Computed values

With r2SCAN meta-GGA, we obtain for BaInF6 (P2/c, No. 13) an absolute value of eQV_zz/h at the indium nucleus of 199 MHz and a maximum indium nuclear quadrupole resonance (NQR) frequency of 33.1 MHz.
With r²SCAN+U, we obtain for CaCoF5 (P21/c, No. 14) an absolute value of eQV_zz/h at the cobalt nucleus of 209 MHz and a maximum cobalt nuclear quadrupole resonance (NQR) frequency of 43.8 MHz.
With r2SCAN meta-GGA, we obtain for β-lithium gallate an absolute value of eQV_zz/h at the gallium nucleus of 5.22 MHz and a maximum gallium nuclear quadrupole resonance (NQR) frequency of 2.65 MHz. Experimentally, it has a quadrupole coupling of 6.17 MHz (for Ga, for ⁶⁹Ga, by solid-state NMR, on a powder).
With r2SCAN meta-GGA, we obtain for MgVNi2 (P4/mmm, No. 123) an absolute value of eQV_zz/h at the vanadium nucleus of 1.72 MHz, a maximum vanadium nuclear quadrupole resonance (NQR) frequency of 0.369 MHz, an electric field gradient (EFG) V_zz at nickel nuclei of -4.57 ×10²¹ V/m², an electric field gradient asymmetry η at the nickel nucleus of 0.00, an absolute value of eQV_zz/h at the nickel nucleus of 17.9 MHz and a maximum nickel nuclear quadrupole resonance (NQR) frequency of 8.96 MHz.
With r2SCAN meta-GGA, we obtain for Ti4Ta2Mo (P-1, No. 2) an absolute value of eQV_zz/h at the molybdenum nucleus of 3.13 MHz and a maximum molybdenum nuclear quadrupole resonance (NQR) frequency of 0.847 MHz.
With r²SCAN+rVV10, we obtain for BaErCuSe3 (Cmcm, No. 63) an absolute value of eQV_zz/h at the copper nucleus of 5.06 MHz and a maximum copper nuclear quadrupole resonance (NQR) frequency of 2.76 MHz.
Calculations on LaGdCu2O4 (P-3m1, No. 164) with r2SCAN meta-GGA yield an absolute value of eQV_zz/h at the gadolinium nucleus of 891 MHz, a maximum gadolinium nuclear quadrupole resonance (NQR) frequency of 446 MHz, an electric field gradient (EFG) V_zz at copper nuclei of -9.33 ×10²¹ V/m², an electric field gradient asymmetry η at the copper nucleus of 0.00, an absolute value of eQV_zz/h at the copper nucleus of 49.6 MHz and a maximum copper nuclear quadrupole resonance (NQR) frequency of 24.8 MHz.
Calculations on HfTiSn (P63/mmc) with r2SCAN meta-GGA yield an absolute value of eQV_zz/h at the titanium nucleus of 33.3 MHz, a maximum titanium nuclear quadrupole resonance (NQR) frequency of 7.14 MHz, an electric field gradient (EFG) V_zz at tin nuclei of 6.14 ×10²¹ V/m² and an electric field gradient asymmetry η at the tin nucleus of 0.00.
Calculations on Bi2CuMnSe5 (Cmc21, No. 36) with r²SCAN+rVV10 yield an absolute value of eQV_zz/h at the manganese nucleus of 7.52 MHz and a maximum manganese nuclear quadrupole resonance (NQR) frequency of 2.25 MHz.
With r2SCAN meta-GGA, we obtain for RbNaMgP2O7 (Pna21, No. 33) an absolute value of eQV_zz/h at the sodium nucleus of 1.87 MHz, a maximum sodium nuclear quadrupole resonance (NQR) frequency of 0.980 MHz, an electric field gradient (EFG) V_zz at magnesium nuclei of 1.02 ×10²¹ V/m², an electric field gradient asymmetry η at the magnesium nucleus of 0.15, an absolute value of eQV_zz/h at the magnesium nucleus of 4.92 MHz and a maximum magnesium nuclear quadrupole resonance (NQR) frequency of 1.47 MHz.
Calculations on RbMgRhF6 (Imma, No. 74) with r2SCAN meta-GGA yield an absolute value of eQV_zz/h at the magnesium nucleus of 7.94 MHz, a maximum magnesium nuclear quadrupole resonance (NQR) frequency of 2.38 MHz, an electric field gradient (EFG) V_zz at rhodium nuclei of 5.62 ×10²¹ V/m² and an electric field gradient asymmetry η at the rhodium nucleus of 0.20.
With r2SCAN meta-GGA, we obtain for Sc5Ni2Sb (I4/mcm, No. 140) an absolute value of eQV_zz/h at the antimony nucleus of 15.1 MHz and a maximum antimony nuclear quadrupole resonance (NQR) frequency of 4.54 MHz.